Simulation summary

Compound & Symmetry & System & Method & Calculated band gap [eV] & experimental value \\
\hline
Li$_{2}$TaNbO$_{6}$ & R$\bar{3}$ & biaxially strained by +1.5% in the (0001) plane & r²SCAN & 3.15 & - \\
K2NiF4-type barium orthostannate & - & (110) biaxial strain, ε$_{∥}$ = +3%, ε$_{⊥}$ = 0 & PBE0@PBE & 4.67 & - \\
AlGa$_{2}$N$_{3}$ & P3m1 & - & PBE+D3(BJ) & 1.95 & AlGa2N3 (alloy, P63mc): band gap 4.09 eV (film, photoluminescence peak) \\
Li$_{2}$SrNb$_{2}$O$_{7}$ & I4/mmm & biaxially strained by +2% in the (001) plane & GLLB-SC & 3.77 & - \\
SrPbP & P-6m2 & at 4 GPa & r²SCAN & 0.00 & - \\
Cs$_{2}$AgTaS$_{4}$ & Fddd & ε_[100] = +1.5%, uniaxial & AM05 & 2.63 & - \\
Mg$_{3}$ZnO$_{4}$ & Pmmm & ε_[100] = -2%, uniaxial & GW (G0W0 from PBE) & 5.35 & - \\
ZrPtSi & Pnma & biaxially strained by +3% in the (001) plane & PBE0+D3(BJ)-ATM & 0.00 & - \\